Calculated properties

crystal	symmetry	system	experiment	theory	remark	result
CeZnMg	P63/mmc	-	-	HSE	doubtful: it includes the strain energy of another functional's geometry	formation energy -0.25 eV atom⁻¹
InGa3N3As	R3m	-	-	r²SCAN	-	cell volume per atom 15.1 Å³ per atom
Fe3Co4Pt3	P3m1	-	-	r²SCAN	doubtful: it includes the strain energy of another functional's geometry	formation energy 0.00 eV atom⁻¹
3R-CuCNS	-	uniaxially strained by -0.8% along [11-20]	CuCNS (rhombohedral beta-CuCNS, R3m): smallest direct gap 3.84 eV (film, UV-vis absorption)	DSH	-	computed minimum direct energy gap 4.824 eV
FeCo3Al2	P4/mmm	-	-	MGGAC	-	average DOS within approximately ±0.2 eV of the Fermi level 0.229 states/eV per atom; maximum site-projected spin moment 3.032 μ_B
alpha-quartz GeO2	-	uniaxially strained by -0.75% along [1-100]	-	r²SCAN	-	effective mass of electrons 0.41 m_0
Ba4SiI4	C2/m	-	-	PET-MAD-S 1.6 (machine-learned potential)	without LO-TO splitting	highest optical phonon frequency at Γ 212 1/cm
Zr2WSi2	P4/mbm	+2.4% biaxial strain parallel to (001)	-	LDA	-	reflectivity at 589 nm 50.82 %; k at 589 nm 2.824; RI at 193 nm 2.090; k at 193 nm 2.683
PbZnSSe	P63mc	-	-	r²SCAN	-	formation energy -0.62 eV atom⁻¹
In7P2As3Sb2	R3m	+1.5% uniaxial strain along [0001]	-	AM05	-	computed band-gap energy 0.00 eV
Cu2SnTe3	P21/m	on the lattice of Cu2TiTe3	-	HSE06+D3(BJ)	-	average DOS within approximately ±0.4 eV of the Fermi level 0.345 states/eV per atom
ZnAlInS2Te2	C2	-	-	GGA-PBEsol	-	hole effective mass m_h* harmonically averaged over directions 0.291 m_0
TiSiC2	P-4m2	-	-	HSE	-	computed band-gap energy 1.64 eV
Ga2TeSe4	I4/m	-1% uniaxial strain along [001]	-	LDA	-	effective mass of electrons 0.23 m_0
TlMnOSe	P4/nmm	-	-	PBEsol+U+SOC	-	average DOS within approximately ±0.2 eV of the Fermi level 0.493 states/eV per atom; maximum site-projected spin moment 4.351 μ_B; largest absolute orbital contribution to an atom's magnetic moment 0.015 μ_B
skippenite (Bi2Se2Te)	R-3m	+2.4% uniaxial strain along [0001]	unstrained Bi2Se2Te (R-3m): volume 29.43 Å³/atom (diffraction)	rev-vdW-DF2	-	cell volume per atom 31.2 Å³ per atom
Cu2BiAlSe4	I-42m	-	-	GGA-PBEsol	-	formation energy -0.36 eV atom⁻¹
NaMgSbCl6	P312	-	-	LDA	doubtful: it includes the strain energy of another functional's geometry	formation energy -1.58 eV atom⁻¹
C6H8Al2O4	P-1	-	-	rVV10	without LO-TO splitting	highest optical phonon frequency at Γ 3517 1/cm
Ca2PdIrIn	Pmmn	Pmmn-ordered, unlike-pair fraction 0%	-	r²SCAN	-	unit cell dimension a 4.354 Å; b 5.876 Å; c 17.66 Å; crystallographic density D_x 7.254 g/cc; mean nearest-neighbour distance 2.807 Å
Ba2UMnS6	Fm-3m	-	-	r2SCAN+SOC	-	net magnetic moment μ 0.49 μB/atom
monoclinic CoGe	C2/m	-	-	HSE	-	average DOS within approximately ±0.2 eV of the Fermi level 0.281 states/eV per atom
BaPb2Te3	P-3m1	+1% biaxial strain parallel to (0001)	-	rMS-RPBEl	-	computed minimum direct energy gap 1.360 eV
VPO5	P4/nmm	P4/nmm symmetry prior to optimization	-	r²SCAN	-	Hill-averaged shear modulus G_H 45.09 GPa; VRH Young's modulus 111.0 GPa; C11 300.8 GPa; C12 92.14 GPa; C13 25.94 GPa
Ti3Ga5	Pmmm	-	-	r²SCAN	-	formation energy -0.49 eV atom⁻¹
K2TeCl4I2	I4/mmm	-	-	PET-OMat-S (machine-learned potential)	-	formation energy -1.23 eV atom⁻¹
Ru6CoNi3	P4mm	-	-	GGA-PBEsol	-	unit cell dimension a 2.598 Å; c 18.08 Å; crystallographic density D_x 11.45 g/cc; mean nearest-neighbour distance 2.559 Å; shortest Ni nearest-neighbour distance 2.555 Å; first-shell Ni bond distance (max.) 2.598 Å
Cu2HgTiS2Se2	Fmm2	-	-	SevenNet-0 (machine-learned potential)	-	cell volume per atom 22.4 Å³ per atom
CsCuF3	P4/mbm	-	-	r²SCAN	-	maximum site-projected spin moment 0.772 μ_B
InGaPSb	P2221	+2% biaxial strain in the (001) plane	-	r²SCAN	-	cell volume per atom 27.7 Å³ per atom
BaCF	C2/m	-	-	HSE	-	unit cell dimension a 7.709 Å; b 4.386 Å; c 7.661 Å; crystallographic density D_x 4.330 g/cc; mean nearest-neighbour distance 2.189 Å; β (conventional cell) 94.59 deg
Sc2Co3Al	P63/mmc	-	-	r²SCAN	doubtful: a missing or small moment may come from starting with too little spin, or none	cell volume per atom 13.9 Å³ per atom